First-principles data

Task: estimate the BEEF-vdW result for Al2 Cr1 In1 in I4/mmm.
Answer: calculated bandgap 0.00 eV

Q: What does r2SCAN0 give for Au1 Li2 S2 Se2 Ta1 in Fmm2?
A: The calculated bandgap is 2.22 eV.

Task: estimate the HISS+SOC result for an atomically thin sheet of Hf4 Se10 Zr1 (+1.5% biaxial strain in its plane).
Answer: calculated bandgap 1.68 eV

Task: estimate the DD-r2SCANH result for C12H14N4O6Zn in P-1.
Answer: calculated bandgap 5.99 eV

Task: estimate the HSE06 result for Mo4 Nb3 Ta3 W4 in Amm2 (Amm2 order with 33% unlike pairs).
Answer: calculated bandgap 0.00 eV

Q: What does r2SCAN give for Cd3 Pb2 Se1 Te4 in I4mm (at 4.5 GPa)?
A: The calculated bandgap is 0.00 eV.

Q: What does HSE06 give for Cd2 Pb2 S5 Sn1 in I4mm (-1% biaxial strain in the (110) plane)?
A: The calculated bandgap is 0.57 eV.

Q: What does LC-ωPBE give for SrSnO3 in Imma (at 5 GPa)?
A: The calculated bandgap is 9.44 eV.
Experiment gives SrSnO3 (Pnma) at ambient pressure a band gap of 4.1 eV.

Q: What does PBEsol give for ZnO in R3m?
A: The calculated bandgap is 0.62 eV.
Experimentally, ZnO (P63mc) has a band gap of 3.37 eV (powder, 10 K, photoluminescence).

Q: What does HSE06 give for Ga2 Ir3 Sr1 in P6/mmm (+3.38% shear strain between [1-100] and [11-20])?
A: The calculated bandgap is 0.00 eV.

Task: estimate the r2SCAN+SOC result for Cu1 Ir3 Si4 Zr2 in P-4m2 (+3% biaxial strain in the (001) plane, other dimensions held).
Answer: calculated bandgap 0.00 eV

Q: What does r2SCAN give for Ga7 Ti1 in Fm-3m (-0.5% biaxial strain in the (001) plane)?
A: The calculated bandgap is 0.00 eV.

Task: estimate the rev-vdW-DF2 result for SbS2 in C2/m (+1.5% biaxial strain in the (001) plane).
Answer: calculated bandgap 0.85 eV

Task: estimate the HISS result for Co2 Hf1 Ni1 O6 in R3 (+2.4% biaxial strain in the (0001) plane, other dimensions held).
Answer: calculated bandgap 3.57 eV

Q: What does HSE06 give for Al1 Ga1 N4 Sc2 in Pm?
A: The calculated bandgap is 3.84 eV.

Q: What does HSE06 give for Zn2AgS4 in Fd-3m (on the lattice of Co2AgS4)?
A: The calculated bandgap is 0.00 eV.